First-principles data

orthorhombic InAl₃P₄ [#38], (100) in-plane biaxial strain of +2%; GW (G0W0@LDA); computed bandgap energy: 1.92 eV
Nb2WCo4Ni [Pmmm]; rev-vdW-DF2; computed bandgap energy: 0.00 eV
wurtzite BeTe [#186]; PBEsol; computed bandgap energy: 2.10 eV [observed: BeTe (zinc blende, F-43m): band gap 2.8 eV (300 K, indirect, optical reflection)]
tetragonal CsCuCoS₂ [#119], +4.5% strain along [001], no Poisson relaxation; optB86b-vdW; computed bandgap energy: 0.00 eV
orthorhombic C₂H₆IAs [#61]; HSE06+D3; computed bandgap energy: 3.94 eV
monoclinic Bi₂S₃ [#11]; optPBE-vdW; computed bandgap energy: 1.26 eV [observed: Bi2S3 (Pnma): band gap 1.3 eV (298 K)]
tetragonal Au₅Cu₃ [#107], at a pressure of 8 GPa; BLYP; computed bandgap energy: 0.00 eV
tetragonal Li₂CuAsS₄ [#121]; mTASK; computed bandgap energy: 1.53 eV
cubic YRuZn₄ [#216]; WC; computed bandgap energy: 0.00 eV
tetragonal CuInTe₂ [#122]; AM05 (remark: doubtful: the gap is so narrow that the bands may be crossed or inverted); computed bandgap energy: 0.08 eV [observed: band gap 0.95 eV]
La3SiN [Cmcm]; r2SCAN; computed bandgap energy: 0.00 eV
NiAs-type CoAs; rSCAN; computed bandgap energy: 0.00 eV [observed: CoAs (Pnma): band gap 0 eV (a metal, no gap)]
orthorhombic GaSe [#58]; rev-vdW-DF2; computed bandgap energy: 1.12 eV [observed: GaSe (phase not stated): band gap 2.0 eV (approximate value)]
hexagonal LiO [P63/mmc], +1.5% uniaxial strain along [1-100]; r2SCAN; computed bandgap energy: 2.76 eV [observed: unstrained LiO (P63/mmc): optical gap 3.0 eV (powder, 295 K, UV/Vis diffuse reflectance)]
ZrSnO4 [Pmm2]; AM05; computed bandgap energy: 1.94 eV
triclinic C₃₂H₃₀O₈S₂ [#2], at a pressure of 1.5 GPa; M05-2X; computed bandgap energy: 3.27 eV